Calculated properties

We ran DFT (PBEsol) on ordered Mg0.5Cd0.5SnO3 (space group Pmn21) (+0.75% biaxial strain in the (001) plane) and found that its volume per atom is 11.7 Å³/atom. We ran rVV10 on Pb2ZnBr6 (space group I4/mmm) and found that its volume per atom is 29.3 Å³/atom. When Li2CoCrF7 (space group C2/m) is calculated with PBE+U, the volume per atom is 12.1 Å³/atom. We ran DFT (PBE) on cubic barium zirconate (space group Pm-3m) (started as Amm2) and found that its volume per atom is 15.2 Å³/atom. When it is measured, the volume is 14.73 Å³/atom (diffraction). We ran DFT (r2SCAN) on ordered In0.5Al0.5N (space group P-6m2) (at 16 GPa) and found that its volume per atom is 11.7 Å³/atom. We ran DFT (PBE) on Hg1 Pb4 Pd1 (space group I422) (+1% uniaxial strain along [001]) and found that its volume per atom is 27.1 Å³/atom. We ran DFT (PBE) on ordered In0.5Sc0.5N (space group C2/m) and found that its volume per atom is 12.3 Å³/atom. When simple cubic Bi (space group Pm-3m) is calculated with DFT (PBE), the volume per atom is 35.0 Å³/atom. In the lab, Bi (R-3m) shows a volume of 35.07 Å³/atom (78 K, diffraction). We ran DFT (PBEsol) on monoclinic cesium dihydrogen phosphate (space group P21/m) (-1.5% uniaxial strain along [001]) and found that its volume per atom is 14.4 Å³/atom. Measurements on unstrained CsH2PO4 (P21/m) find a volume of 14.67 Å³/atom (diffraction). When HfSSe (space group P3m1) is calculated with PBE+D3(BJ) (remark: doubtful), the volume per atom is 23.0 Å³/atom. When BaSe3 (space group P-421m) (+1.5% biaxial strain in the (001) plane) is calculated with DFT (r2SCAN), the volume per atom is 29.5 Å³/atom. As measured, unstrained BaSe3 (P-421m) has a volume of 28.15 Å³/atom (diffraction). We ran rev-vdW-DF2 on S2 Te2 Ti1 W1 (space group P-6m2) and found that its volume per atom is 21.6 Å³/atom.